Calculated properties

compound; space group; case; theory; remark; result; experiment
ordered AlAs0.75Sb0.25; No. 8; -; PBEsol; doubtful; CBM effective mass 0.32 m0; -
BaSrHfTiO6; No. 129; -; HSE06; -; theoretical minimum direct band gap 3.333 eV; -
Cr3NiSb4; No. 164; -; LAK; -; magnetization M 1.30 μ_B/atom; -
ZrTiN2O; No. 8; uniaxially strained by -1.6% along [100]; PBEsol; -; "unit cell dimension a 12.91 Å; lattice parameter b 3.199 Å; length of lattice vector c 8.023 Å; D_calc 5.633 g/cm³; nearest-neighbor distance averaged over all atoms 2.027 Å; minimum distance from Zr to its nearest neighbors 2.098 Å"; -
Pd6GeSi2; No. 174; (0001) biaxial strain, ε = +1.5%; PBE+D2; doubtful: the k-mesh, or the interpolation on it, may be too coarse; density of electronic states g(E) within roughly 0.2 eV on either side of the Fermi level 0.224 states/eV per atom; -
ordered Nb0.75Ta0.25N; No. 221; in the unit cell of Nb3VN4; revPBE; doubtful; density of electronic states g(E) within roughly 0.2 eV on either side of the Fermi level 0.399 states/eV per atom; -
Sr2ZrRuO6; No. 124; -; LDA; -; "density of electronic states g(E) within roughly 0.4 eV on either side of the Fermi level 0.433 states/eV per atom; highest spin moment of any atom 0.002 μB; energy per atom referenced to the I4/m atomic arrangement 25.97 meV/atom; spin polarization around the Fermi energy -1.13 %"; -
hcp Al; -; -; PBEsol; -; "D_calc 2.744 g/cm³; nearest-neighbor distance averaged over all atoms 2.841 Å; unit cell dimension a 2.841 Å; length of lattice vector c 4.671 Å; average Al-site bond length (12 nearest neighbors) 2.847 Å"; Al (Fm-3m): density = 2.7 g/cm³ (cast)
Sn2PbSi; No. 11; -; r2SCAN+rVV10; -; theoretical band gap 0.00 eV; -
InGaN2; P-4m2; -3% biaxial strain in the (001) plane, other dimensions held; r2SCAN; -; "ΔE vs. the undeformed cell 29.55 meV/atom; mean in-plane stress σ∥ (positive = tensile) -12.33 GPa"; -
Ru2CoNiSi8; No. 8; -; r2SCAN; -; mean atomic volume 13.5 Å^3/atom; -
GeSSe; No. 156; -; r2SCAN+rVV10; -; CBM effective mass 0.31 m0; -
Mg5HgS6; No. 156; -; PBEsol; -; formation energy -1.23 eV atom⁻¹; -
CsTiBr3; No. 194; uniaxially strained by +3% along [1-100]; PBE; -; theoretical band gap 0.00 eV; -
perovskite KMgF3; -; (001) biaxial strain, ε = +2%; PET-OMAD-S (machine-learned potential); -; "ΔE vs. the undeformed cell 4.591 meV/atom; mean in-plane stress σ∥ (positive = tensile) 2.773 GPa"; -
MgZnSi2O6; No. 146; (10-10) biaxial strain, ε = +1.5%; rigid-ion Morse (force field); -; mean atomic volume 9.3 Å^3/atom; -
rocksalt VC; No. 225; (001) biaxial strain, ε = -0.8%; PET-MAD-S 1.6 (machine-learned potential); without LO-TO splitting; highest optical phonon frequency at Γ 538 cm⁻¹; -
ScPb2NbO6; Pmm2; +0.8% uniaxial strain along [010]; PBE; -; theoretical band gap 2.36 eV; unstrained ScPb2NbO6 (alloy, Pm-3m): band gap = 3.2 eV (optical absorption edge)
Ni7Al2Ga2; No. 187; -; LAK; -; density of electronic states g(E) within roughly 0.4 eV on either side of the Fermi level 0.630 states/eV per atom; -
Zn3Bi2; Pn-3m; at 6 GPa; MACE-MPA-0 (machine-learned potential); -; mean atomic volume 25.3 Å^3/atom; -
In2AlP2As; No. 156; (0001) biaxial strain, ε = -3%; PBE; -; CBM effective mass 0.08 m0; -
LiZn; No. 221; -; PBE; -; density of electronic states g(E) within roughly 0.2 eV on either side of the Fermi level 0.315 states/eV per atom; -
ordered Sc0.75In0.25N; No. 221; -; PET-MAD-S 1.6 (machine-learned potential); -; lowest optical phonon frequency at Γ (imaginary shown as negative) 170.1 cm⁻¹; -
MoB2; No. 194; (11-20) biaxial strain, ε = +1.5%; PBEsol; -; mean atomic volume 9.6 Å^3/atom; unstrained MoB2 (P6/mmm): volume = 8.14 Å³/atom (diffraction)
RuVO4; Cmmm; -; SCAN; doubtful: it includes the strain energy of another functional's geometry; formation energy -1.90 eV atom⁻¹; -
MgSe2O5; C2/c; -1.2% uniaxial strain along [001]; PBEsol; -; "maximum first-shell Mg–neighbour separation r_max 2.126 Å; average lateral strain 0.242 %"; -
Pb2GeS3; No. 164; (0001)-plane biaxial strain: +2.4%, cell clamped out of plane; AM05; -; theoretical minimum direct band gap 0.258 eV; -
Fe3Co6GeSi2; P-3m1; -; MACE-MPA-0 (machine-learned potential); -; bulk elastic modulus 228 GPa; -
Zr3N2; No. 167; (10-10) biaxial strain, ε = -0.5%; r2SCAN; -; "length of lattice vector c 15.63 Å; D_calc 6.970 g/cm³; nearest-neighbor distance averaged over all atoms 2.256 Å; minimum distance from Zr to its nearest neighbors 2.254 Å; maximum first-shell Zr–neighbour separation r_max 2.305 Å"; -
AlAsO4; I-4; -; PBE0@PBE; -; theoretical band gap 7.16 eV; -
ordered Hg0.125Zn0.875Te; No. 6; -; r2SCAN; -; mean atomic volume 29.4 Å^3/atom; -
TiNb2MoCo8; No. 115; -; PBE; doubtful; magnetization M 0.45 μ_B/atom; -